First-principles data

Q: What does G0W0 with spin-orbit coupling give for Te2SeO7 (P-1)?
A: The computed bandgap is 5.13 eV.

Task: estimate the a calculation of effective masses (r²SCAN on HSE06's structure, without spin-orbit coupling) result for tetragonal Sn₂Ac₂RaGeO₁₀ (No. 123) (remark: or more).
Answer: hole effective mass in the heaviest direction 50 m0

Q: What does DFT-r2SCAN give for tetragonal InHgMg (No. 107)?
A: The solar absorptance of a flat surface is 17 %, the negative of the ratio of the real to the imaginary part of the permittivity at 250 nm is 3.73, the R(250 nm) is 82 %, the light transmittance τ_v of a layer of thickness 10 nm under daylight illumination is 15 % and the polarization contrast in reflectance at 250 nm is 5 points.

Task: estimate the DFT-r2SCAN result for D022 Ga₃Ta.
Answer: volume per atom 15.6 Å3/atom
In the lab, it shows a volume of 16.05 Å³/atom (diffraction).

Q: What does DFT-HSE06 give for orthorhombic AlO₂H (No. 31)?
A: The computed bandgap is 7.89 eV.

Task: estimate the r²SCAN+rVV10 result for rhombohedral Ga (No. 166).
Answer: volume per atom 18.1 Å3/atom
In the lab, Ga (Cmcm) shows a volume of 18.68 Å³/atom (257 K, diffraction).

Task: estimate the r²SCAN+rVV10 result for orthorhombic NiYC₂ (No. 38).
Answer: mass density 5.93 g cm⁻³, decomposition energy (negative if stable) -77 meV per atom, cohesive energy per atom 6.62 eV atom⁻¹ and density of states at the Fermi level 0.27 per eV per atom

Task: estimate the DFT-r2SCAN result for rhombohedral Rb₂CaTe₂O₆ (No. 166).
Answer: hole effective mass in the heaviest direction 7.38 m0, vertical energy spacing from the valence band edge to the next band below 0.23 eV, minimum energy separation to the next conduction band for states near the CBM 0.39 eV, smallest separation ΔE_min to the next band for near-edge hole states 0.10 eV, energy separation between the CBM and the opposite-spin conduction band edge 0.00 eV and splitting between the spin-up and spin-down valence band maxima 0.00 eV

Task: estimate the r²SCAN+rVV10 result for tetragonal Ga₅Au₂Sr (No. 99).
Answer: E_f -0.45 eV atom⁻¹

Q: What does r²SCAN+D4 give for AsTeI (C2/m)?
A: The magnetic moment is 0.00 μB/atom.

Task: estimate the a learned potential, at 300 K with vibrations, on a structure that the potential relaxed and DFT didn't result for hexagonal NiZr₅Sb₃ (No. 193).
Answer: vibrationally corrected equilibrium volume at 300 K (machine learning interatomic potential) 20.35 Å3/atom

Task: estimate the DFT-PBEsol result for tetragonal K₄RbBH₄ (No. 119).
Answer: computed bandgap 0.00 eV

Task: estimate the r²SCAN+rVV10 result for Sr4IrPt3 (Pmma).
Answer: volume per atom 27.1 Å3/atom

Q: What does DFT-r2SCAN give for tetragonal AlZnIr₂ (No. 123)?
A: The volume per atom is 13.4 Å3/atom.

Q: What does r²SCAN+rVV10 give for monoclinic RbI₃Cl₂ (No. 11)?
A: The mass density is 3.95 g cm⁻³ and the cohesive energy per atom is 2.16 eV atom⁻¹.

Task: estimate the DFT-HSE06 result for orthorhombic TiGeO₄ (No. 18).
Answer: computed direct gap E_g^dir 3.95 eV